Calculated properties

tetragonal GeLaMn [P4/nmm, tetragonal], +2% [001] uniaxial strain by r²SCAN+SOC → D(E) averaged from about 0.2 eV below to about 0.2 eV above E$_{F}$ 0.915 states/eV per atom, maximum local spin moment 3.439 Bohr magnetons, highest atom-resolved orbital moment m$_{L}$ in absolute value 0.004 Bohr magnetons [experiment: unstrained GeLaMn (P4/nmm): ordered moment 2.41 μB (for Mn, 280 K, neutron powder diffraction)]
orthorhombic BaNiSn$_{2}$ [Cmcm, orthorhombic] by vdW-DF3-opt2 → D(E) averaged from about 0.2 eV below to about 0.2 eV above E$_{F}$ 0.602 states/eV per atom
trigonal Nb$_{6}$Ta$_{2}$Ti [P-31m, trigonal], keeping the TiTa$_{2}$Mo$_{6}$ lattice by mBEEF → D(E) averaged from about 0.2 eV below to about 0.2 eV above E$_{F}$ 1.223 states/eV per atom
MnPd3Ag4 [Immm] by BEEF-vdW → D(E) averaged from about 0.2 eV below to about 0.2 eV above E$_{F}$ 0.333 states/eV per atom, spin polarisation of the electronic states near the Fermi level -23.11 %, maximum local spin moment 4.084 Bohr magnetons
BaIrF6 [R-3m], +1.5% uniaxial strain along [11-20] by PBEsol → D(E) averaged from about 0.2 eV below to about 0.2 eV above E$_{F}$ 0.930 states/eV per atom, spin polarisation of the electronic states near the Fermi level -97.87 %, maximum local spin moment 0.687 Bohr magnetons, E$_{strain}$ 0.552 meV atom⁻¹, longitudinal stress in uniaxial tension (+) or compression (−) 0.811 GPa
orthorhombic La$_{2}$PdRh$_{2}$Si$_{3}$ [Amm2, orthorhombic] by EV93 → D(E) averaged from about 0.2 eV below to about 0.2 eV above E$_{F}$ 0.467 states/eV per atom
rhombohedral N$_{2}$TiV [R-3m, rhombohedral], (0001) in-plane biaxial strain of -2.25% by r²SCAN → D(E) averaged from about 0.2 eV below to about 0.2 eV above E$_{F}$ 0.586 states/eV per atom, E$_{strain}$ 17.29 meV atom⁻¹, average in-plane stress (tensile positive) -13.41 GPa
Mg2Zr2Mn [I4/mmm], -3% uniaxial strain along [110] by PBEsol → D(E) averaged from about 0.2 eV below to about 0.2 eV above E$_{F}$ 0.769 states/eV per atom, E$_{strain}$ 1.207 meV atom⁻¹, longitudinal stress in uniaxial tension (+) or compression (−) -0.617 GPa